HSE06 gives the (11-20) surface of Ta4SnC2P (space group P-6m2) (8.1 Å film) an electronic density of states near the Fermi level (within about 0.2 eV) of 0.367 states/eV per atom.
HSE12s predicts that the (110) facet of tetragonal RhBi₄ (space group #125) (19.9 Å film) (remark: doubtful) has an electronic density of states near the Fermi level (within about 0.2 eV) of 0.410 states/eV per atom.
PBEsol predicts that the (001) facet of cubic Ti₄GaS₈ (space group #216) (14.8 Å film) has an electronic density of states near the Fermi level (within about 0.2 eV) of 0.638 states/eV per atom.
r2SCAN gives the (101) facet of tetragonal Ga₂SnBi₂ (space group #139) (3.7 Å film) (remark: doubtful) an electronic density of states near the Fermi level (within about 0.2 eV) of 0.630 states/eV per atom.
HSEsol predicts that the (010) surface of SrAu2Sn2 (space group P21/m) (9.2 Å film) has an electronic density of states near the Fermi level (within about 0.2 eV) of 0.414 states/eV per atom.
r2SCAN predicts that tetragonal Hf₂Au₃ (space group #129) has an electronic density of states near the Fermi level (within about 0.2 eV) of 0.302 states/eV per atom.
BEEF-vdW gives the (0001) facet of rhombohedral Ni₂CuGe₄ (space group #166) (16.2 Å film) an electronic density of states near the Fermi level (within about 0.2 eV) of 0.453 states/eV per atom.
As measured, UCu2P2 (P-3m1) has an ordered moment of 2 μB (for U). r2SCAN predicts that UCu2P2 (space group P-3m1) has an electronic density of states near the Fermi level (within about 0.2 eV) of 0.352 states/eV per atom, a near-EF spin polarization of 85.83 % and a highest spin moment of any atom of 1.943 Bohr magnetons.